## HRhSe2 (Pmn2_1, No. 31)
DFT (LDA) results
calculated bandgap: 0.00 eV

## La$_{2}$Se (lanthanum selenide) (Cmc2$_{1}$, #36)
DFT-PBEsol results
calculated bandgap: 0.00 eV

## SrLi$_{2}$Te$_{2}$ (strontium lithium telluride) (I4/mmm, #139)
DFT (LDA) results
calculated bandgap: 1.58 eV

## MgRh$_{5}$ intermetallic (P$\bar{6}$2m, #189), in the MgCu$_{5}$ lattice
hybrid DFT (HSE06) results
calculated bandgap: 0.00 eV

## rhombohedral ZIS (R3m, #160), under biaxial strain of +1.5% in the (0001) plane, other dimensions fixed
HSE06+D3 results
calculated bandgap: 1.18 eV
expt.: unstrained ZnIn2S4 (R3m): band gap 2.86 eV (300 K, direct, allowed, optical)

## strontium sulfate (I4$_{1}$/amd, #141), in the CaSO$_{4}$ lattice
EV93 results
calculated bandgap: 7.31 eV

## Zn$_{3}$PCl$_{3}$ (Pm, #6)
RS-DDH results
calculated bandgap: 3.45 eV

## In$_{3}$Al$_{2}$As$_{2}$NP$_{2}$ (Cm, #8)
hybrid DFT (HSE06) results
calculated bandgap: 0.35 eV

## SnHg2TeSSe (P21), under an applied pressure of 3 GPa
DFT (LDA) results
calculated bandgap: 0.00 eV

## MgYScPd$_{2}$ intermetallic (I$\bar{4}$m2, #119)
HISS results
calculated bandgap: 0.00 eV

## NaHgBiBr$_{3}$Cl$_{3}$ (P1, #1)
DFT (LDA) results
calculated bandgap: 2.76 eV

## ordered Cs$_{0.25}$Rb$_{0.25}$Li$_{0.5}$Br$_{0.25}$Cl$_{0.75}$ (Cm, #8)
DFT (r2SCAN) results
calculated bandgap: 5.22 eV

## MoP2 (Cmc21), -1.5% uniaxial strain along [100], other dimensions held
DFT (LDA) results
calculated bandgap: 0.00 eV
expt.: unstrained MoP2 (orthorhombic Cmc21): band gap 0 eV (metallic, no gap)

## GeBi$_{2}$SeTe$_{3}$ (R3m, #160), (11$\bar{2}$0) biaxial strain, ε = +2.4%
hybrid DFT (HSE06) results
calculated bandgap: 0.24 eV

## ordered SnS$_{0.25}$Se$_{0.5}$Te$_{0.25}$ (C2/m, #12)
HISS results
calculated bandgap: 0.00 eV

## NiPSe (P3m1)
hybrid DFT (HSE06) results
calculated bandgap: 0.00 eV

## Ga$_{2}$AlPAs$_{2}$ (P3m1, #156), (0001) biaxial strain, ε = -0.75%
evGW0@r2SCAN results
calculated bandgap: 1.76 eV

## carbon dioxide (R$\bar{3}$c, #167), external pressure of 1 GPa
HISS results
calculated bandgap: 9.61 eV

## SnGeSi$_{4}$ (I$\bar{4}$m2, #119), sheared by +2.4% between the [110] and [001] axes
PBE0 results
calculated bandgap: 1.48 eV

## HfScZnGa (I-4m2), on the lattice of HfTiZnGa
DFT (r2SCAN) results
calculated bandgap: 0.00 eV

## Cu7Te (Fm-3m)
HSE12 results
calculated bandgap: 0.00 eV

## Sr$_{2}$CoZnO$_{2}$Se$_{2}$ (P3m1, #156)
HISS results
remark: not the ground state
calculated bandgap: 3.25 eV

## InGa$_{2}$BAs$_{4}$ (R3m, #160), under biaxial strain of -2.4% in the (0001) plane, other dimensions fixed
DFT-PBEsol results
calculated bandgap: 0.00 eV

## chalcopyrite Ga$_{0.5}$Al$_{0.5}$N
DFT (LDA) results
calculated bandgap: 3.02 eV